Simulation summary

Task: estimate the GW (G0W0@r²SCAN) result for monoclinic MgZn3O4 (Cm).
Answer: theoretical least direct gap 3.66 eV, quasiparticle weight at valence top 0.76, quasiparticle weight at conduction bottom 0.83, theoretical band gap with spin-orbit coupling 3.65 eV and theoretical least direct gap with spin-orbit coupling 3.65 eV
Experiment gives Mg0.25Zn0.75O (alloy, wurtzite, P63mc) a band gap of 3.8 eV (film, 300 K, optical absorption). Experiment gives MgZn3O4 (alloy, P63mc) a band gap of 3.83 eV (film, optical absorption).

Q: What does r²SCAN+rVV10 give for triclinic C10H9N3O2S (P-1)?
A: The field gradient Vzz (S) is 5.04 ×10²¹ V/m², the field gradient's asymmetry (S) is 0.07, the quadrupole coupling size (S) is 8.46 MHz and the highest NQR line (S) is 4.24 MHz.

Task: estimate the DFT (r2SCAN) result for rhombohedral Rh2AgSn4 (R-3m).
Answer: permittivity at 633 nm (ε1) -2.9 and permittivity at 633 nm (ε2) 14

Q: What does DFT (r2SCAN) give for Zr2Pd3Au2 (C2/m)?
A: The shear modulus is 62.0 GPa, the Young's modulus is 166 GPa, the Poisson ratio is 0.34, the density is 12.4 g/cm³, the hydrostatic bulk modulus is 171 GPa and the universal anisotropy index is 0.83.

Q: What does DFT (r2SCAN) give for Sr2PdPtIn4 (Amm2)?
A: The nearest neighbours (Pd–In) is 2.79 Å, the nearest neighbours (Pt–In) is 2.79 Å, the nearest neighbours (Sr–Pd) is 3.07 Å and the nearest neighbours (Sr–Pt) is 3.09 Å.

Q: What does r²SCAN shifted to the HSE06 gap give for monoclinic KZnBP2O8 (C2/c)?
A: The refractive index at long wavelengths is 1.55, the electronic permittivity is 2.41, the refractive index at 589 nm is 1.56, the birefringence at long wavelengths is 0.007, the birefringence at 589 nm is 0.007 and the Abbe number is 85.

Q: What does DFT (r2SCAN) give for hexagonal Mn3AlC2 (P6_3/mmc)?
A: The absorption of a small sphere in water (400 to 700 nm) is 11 μm²/μm³ and the absorption of a small sphere in water (700 to 1350 nm) is 4.5 μm²/μm³.

Q: What does r²SCAN+rVV10 give for trigonal CsRbTiBr6 (P312)?
A: The nearest neighbours (Ti–Br) is 2.52 Å, the nearest neighbours (Rb–Br) is 3.37 Å and the nearest neighbours (Cs–Br) is 3.56 Å.

Q: What does r²SCAN+rVV10 give for the 119Sn Mössbauer parameters of rhombohedral K3In3SnS8 (R-3m)?
A: The isomer shift against CaSnO3 or SnO2 (Sn) is 1.08 mm/s, the quadrupole splitting (Sn) is -0.12 mm/s, the field gradient Vzz (Sn) is 1.46 ×10²¹ V/m² and the field gradient's asymmetry (Sn) is 0.00.

Q: What does DFT (r2SCAN) give for tetragonal Rb5Hg19 (I4/m)?
A: The states at the Fermi level per eV per atom of its element (Hg 5d) is 0.003.

Q: What does DFT (r2SCAN) give for orthorhombic CaHf2ZrN4 (Imma)?
A: The states at the Fermi level per eV per atom of its element (Ca 3d) is 0.12, the states at the Fermi level per eV per atom of its element (Hf 5d) is 0.28, the states at the Fermi level per eV per atom of its element (Zr 4d) is 0.58 and the states at the Fermi level per eV per atom of its element (N 2p) is 0.078.

Q: What does r²SCAN+rVV10 give for monoclinic LiPuCl5 (C2/c)?
A: The effective density of valence states at 300 K is 2.1e+20 per cm³, the distance to the next valence band of its spin is 0.00 eV and the distance to the valence top of the other spin is 0.65 eV.

Task: estimate the r²SCAN+rVV10 result for Bi3Se2S2Cl (C2/m).
Answer: theoretical band gap 0.6 eV

Q: What does DFT (r2SCAN) give for orthorhombic SRO (Cmcm)?
A: The shear modulus is 93.0 GPa, the Young's modulus is 236 GPa, the Poisson ratio is 0.27, the density is 6.47 g/cm³, the hydrostatic bulk modulus is 164 GPa and the universal anisotropy index is 0.43.
As measured, SrRuO3 (Pnma) has a shear modulus of 60.1 GPa (sound velocities), a Young's modulus of 161 GPa (sound velocities) and a Poisson's ratio of 0.343 (polycrystal, 97% dense, ultrasonic pulse-echo). As measured, SrRuO3 (orthorhombic perovskite, Pnma) has a density of 6518 kg/m³ and a bulk modulus of 192 GPa (powder, 300 K, high-pressure XRD equation of state).

Q: What does hybrid DFT (HSE06) give for NaBa2Al2H11 (I4/mmm)?
A: The theoretical band gap is 3.5 eV.

Task: estimate the DFT (r2SCAN) result for monoclinic Ca2Mg5Si8O22F2 (C2/m).
Answer: electrons per atom (filled shells, Si 3p) 0.9, band centre from the valence band top (filled shells, Si 3p) -4.52 eV, electrons per atom (filled shells, O 2p) 5.3, band centre from the valence band top (filled shells, O 2p) -2.64 eV, electrons per atom (filled shells, F 2p) 5.8 and band centre from the valence band top (filled shells, F 2p) -3.38 eV